DFT results

GGA-PBEsol predicts that monoclinic ordered NaSbTe$_{0.5}$Se$_{1.5}$ (Pm) (under biaxial strain of -1% in the (001) plane) (remark: doubtful) has a mean clamped-ion dielectric constant of 13.44 and a polarization-averaged long-wavelength refractive index of 3.666.
PET-MAD-S 1.6 (machine-learned potential) gives TaNbCN (Cm) a cell volume per atom of 11.2 Å³/atom.
r2SCAN+rVV10 gives rhombohedral tetraindium tritelluride (R$\bar{3}$m) a DOS near E$_{F}$ (about ±0.2 eV) of 0.454 states/eV per atom.
GGA-PBE predicts that tetragonal PbSiGe$_{2}$ (P$\bar{4}$m2) (remark: without LO-TO splitting) has an ω$_{max}$(Γ) of 339 1/cm.
GGA-PBE gives CsRbZrCl6 (F-43m) (+1.6% uniaxial strain along [110]) (remark: doubtful) a CBM effective mass of 2.53 m_0.
GGA-PBE gives monoclinic LiPS$_{3}$ (C2/m) (ε = +2% along [010], all other strain components zero) an elastic strain energy of 0.219 meV atom⁻¹ and an applied uniaxial stress (σ > 0 for tension) of 0.438 GPa.
HSE predicts that BaSrAl8 (C2/m) has a calculated band gap of 0.00 eV.
GGA-PBEsol gives hexagonal triiron nitride (P6$_{3}$22) (under biaxial strain of +2% in the (11$\bar{2}$0) plane) a lattice constant a of 4.626 angstrom, a lattice constant c of 4.349 angstrom, a mass per unit volume of 7.629 g/cm^3, an average nearest-neighbor distance of 1.878 angstrom, a minimum first-shell coordination distance d$_{min}$ of Fe of 1.871 angstrom and a longest Fe–neighbour distance in the first coordination sphere of 1.897 angstrom. Experimentally, unstrained Fe3N (P6322) has a = 4.698, c = 4.379 Å and a density of 7.36 g/cm³.